DFT-PBEsol gives LaMnSi (space group P4/nmm) a cell parameter a of 3.982 Å, a length of lattice vector c of 7.492 Å, a volumetric mass density of 6.203 g cm⁻³, a ⟨dNN⟩ of 2.602 Å and a closest atom–atom distance of 2.389 Å. In experiments on LaMnSi (P4/nmm), a = 4.181 Å.

DFT-PBEsol predicts that CdSnAs2 (space group R-3m) has a cell parameter a of 3.983 Å and a length of lattice vector c of 19.39 Å.

DFT-PBEsol gives LuTe (space group P63/mmc) a cell parameter a of 3.999 Å and a length of lattice vector c of 7.639 Å.

PBE+D3(BJ) predicts that Bi at the Pt position (Bi_Pt) in PtSSe (space group No. 164) (1/8 substitution) has a cell parameter a of 3.715 Å, a length of lattice vector c of 9.645 Å, a mean dopant-site bond length (CN = 6) of 2.736 Å and a per-atom volume change ΔV/V0 of 3.726 %.

DFT-PBEsol predicts that ordered Ta0.5Nb0.5P (space group No. 7) has a cell parameter a of 4.690 Å, a b lattice parameter of 4.690 Å, a length of lattice vector c of 6.113 Å and a conventional-cell β of 112.6 degrees.

DFT-PBEsol gives P at the As position (P_As) in ordered Cu2Sb0.5As0.5 (space group No. 99) (1/4 substitution) a cell parameter a of 3.858 Å, a length of lattice vector c of 5.921 Å, a mean dopant-site bond length (CN = 9) of 2.560 Å and a per-atom volume change ΔV/V0 of -0.826 %.

DFT-PBE gives Sn at the P position (Sn_P) (next to 4 Ga) in Ga2AlB2P5 (space group No. 8) (1/15 substitution) a cell parameter a of 6.292 Å, a b lattice parameter of 3.635 Å, a length of lattice vector c of 15.43 Å, a mean dopant-site bond length (CN = 4) of 2.510 Å and a per-atom volume change ΔV/V0 of 2.385 %.

DFT (r2SCAN) gives Sr3As4 (space group Fdd2) a cell parameter a of 14.94 Å, a b lattice parameter of 17.96 Å, a length of lattice vector c of 6.013 Å, a volumetric mass density of 4.630 g cm⁻³, a ⟨dNN⟩ of 2.772 Å and a closest atom–atom distance of 2.476 Å. When it is measured, a = 14.84, b = 17.89, c = 5.97 Å (diffraction, on the paper's own axes).